Computed values

compound  space group  system  functional  computed smallest direct gap [eV]  experiment
(001)-oriented AgLaCaSe3 surface  P2_1/m  17.9 Å thick  N12-SX  1.681  -
(010)-oriented ordered Cd0.5Zn0.5O surface  Cmc2_1  19.0 Å thick  DFT-HSE06  1.163  -
(001)-oriented NbNaK2Se4 surface  I-42m  10.9 Å thick  HISS  2.574  -
(110)-oriented M-TaYO4 surface  -  9.5 Å thick  HSEsol  5.313  bulk TaYO4 (C2/c): band gap = 5.0 eV (transmittance)
(010)-oriented beta-NaFeO2-type CdGeN2 surface  -  13.7 Å thick  DFT-HSE06  2.245  -
H3OBr  R3m  free-standing 2D crystal, number of layers: 3  HSEsol  5.285  -
MgCd4O5  I4/m  (001) surface, 9.2 Å film  DFT-PBEsol  0.554  -
(010)-oriented TlCs2Sb surface  P2_1/m  7.1 Å thick  rSCAN  0.510  -